Simulation summary

evGW@r2SCAN gives Li3BiSe3S (Cm) a theoretical smallest direct gap of 2.433 eV.

PET-OMAD-S (machine-learned potential) gives HfTaVSi6 (P2) a shear modulus (Hill average) of 114.8 GPa, a Young's modulus (Hill average) of 278.3 GPa, a Poisson's ratio (Hill average) of 0.212, a longitudinal speed of sound in a polycrystal of 6.468 km/s, a transverse speed of sound in a polycrystal of 3.909 km/s and an elastic Debye temperature of 531.1 K.

PET-OMAD-S (machine-learned potential) predicts that ScAlN2 (R-3m) has a mean lattice thermal conductivity at 300 K of 23.83 W/(m K), a lattice thermal conductivity across the c axis at 300 K of 23.88 W/(m K), a lattice thermal conductivity along the c axis at 300 K of 23.73 W/(m K) and a mean lattice thermal conductivity at 300 K with a single isotope of each element of 23.83 W/(m K).

DFT (PBEsol) gives In3GaN3Sb (Pmm2) a formation energy of 0.09 eV/atom.

DFT (r2SCAN) gives SrCa2In2As4 (C2/m) (remark: without LO-TO splitting) a highest zone-center phonon frequency of 225 cm-1.

PBEsol+DMFT predicts that L12 Ni3Mn (at the lattice parameters of Ni3Pd) has a largest lasting moment of a d shell in the paramagnet of 3.562 μB and a largest instantaneous moment of a d shell of 3.717 μB.

DFT (PBEsol) gives Pb2CuZnO4 (P4/mmm) a volume of 15.6 Å³/atom.

hybrid DFT (HSE06) predicts that Co2CuIn (P4/mmm) has a density of states within about 0.4 eV of the Fermi level of 0.243 states/eV per atom, a spin polarisation near the Fermi level of -10.90 %, a highest zone-centre vibration of the computed cell of 241.6 cm⁻¹ and a largest spin moment on one atom of 1.990 μB.

MS1 gives Sc2InAlN4 (R-3m) a volume of 11.1 Å³/atom.

MACE-MPA-0 (machine-learned potential) gives Al6P3SbAs2 (Cm) a lowest optical phonon at the zone centre (negative if imaginary) of 66.16 cm⁻¹.

DFT (PBEsol) gives Cs2Ag2HfS4 (C222) a volume of 27.8 Å³/atom.

DFT (r2SCAN) predicts that PbMg3SeTe3 (Pmm2) has a static dielectric constant of 8.7.

DFT-LDA gives CoAl3 (Cmcm) a theoretical band gap of 0.00 eV.

SOGGA predicts that Sc4In2N (I4/mmm) has a theoretical band gap of 0.00 eV.

DFT (r2SCAN) gives Rh2ZnGe (Fm-3m) an electron-phonon coupling constant λ of 0.303 and an electrons' mean free path at 300 K of 11.30 nm.

DFT (r2SCAN) gives MnP-type PtGe (Pnma) (+3% biaxial strain in the (001) plane, other dimensions held) a mean distance to the nearest neighbour of 2.494 Å, a shortest distance from Pt to its first shell of neighbours of 2.494 Å and a longest distance from Pt to its first shell of neighbours of 3.061 Å.

PBEsol+SOC predicts that Mn2FeZn (P4/mmm) has a net magnetic moment of 1.49 μB/atom.

hybrid DFT (HSE06) predicts that Li2AgCl3 (Immm) (remark: without LO-TO splitting) has a highest zone-center phonon frequency of 374 cm-1.

r2SCAN+D4 gives Tl2LiAgThO4 (Cm) a volume of 19.1 Å³/atom.

DFT (r2SCAN) gives Mg3CdTe4 (P-43m) (at 4 GPa) (remark: without LO-TO splitting) a highest zone-center phonon frequency of 301 cm-1.

evGW0@r2SCAN predicts that Be2SnSiAs4 (I-4) (+1.6% (110) biaxial strain, out-of-plane dimension fixed) has a theoretical smallest direct gap of 1.644 eV.

vdW-DF-cx predicts that MoRu (Pm-3m) has a volume of 14.8 Å³/atom.

SCAN gives Co2ZnGe2 (P-3m1) a density of states within about 0.2 eV of the Fermi level of 0.592 states/eV per atom.

SOGGA gives LaHf2Zn3In6 (C2/m) a theoretical band gap of 0.00 eV.

DFT (r2SCAN) predicts that CaLaPdZn2 (Imm2) (under biaxial strain of +2.4% in the (100) plane) has a volume of 23.1 Å³/atom.

PET-OMat-S (machine-learned potential) predicts that Ge9Si (R3m) has an elastic constant C44 of 39.64 GPa, a Poisson's ratio (Hill average) of 0.195, a Vickers hardness (empirical estimate) of 6.680 GPa, a longitudinal speed of sound in a polycrystal of 4.927 km/s, a transverse speed of sound in a polycrystal of 3.033 km/s and an elastic Debye temperature of 347.6 K.

hybrid DFT (HSE06) predicts that CoNi3Cu2Sn2 (Fmmm) has a lowest optical phonon at the zone centre (negative if imaginary) of 69.56 cm⁻¹.

In experiments on Zn2VN3 (alloy, P63mc), the band gap is 2.15 eV (film, optical transmittance edge). SOGGA gives Zn2VN3 (Cmc21) a theoretical band gap of 1.16 eV.

DFT (r2SCAN) gives HgPb2Br4 (C2/m) a hole mass (harmonic mean over directions) of 0.475 m_e.

In the lab, unstrained V2O5 (Pmmn) shows a static permittivity of 13.8. DFT (r2SCAN) predicts that B-V2O5 (C2/c) (+3% shear strain between [001] and [010]) has a static dielectric constant of 74.1.

hybrid DFT (HSE06) predicts that magnesium aluminum oxide (MgAl2O4) (Imma) has a theoretical band gap of 6.63 eV.

rVV10 gives NbMoSeTe3 (P3m1) (under biaxial strain of +1.5% in the (0001) plane) a volume of 26.6 Å³/atom.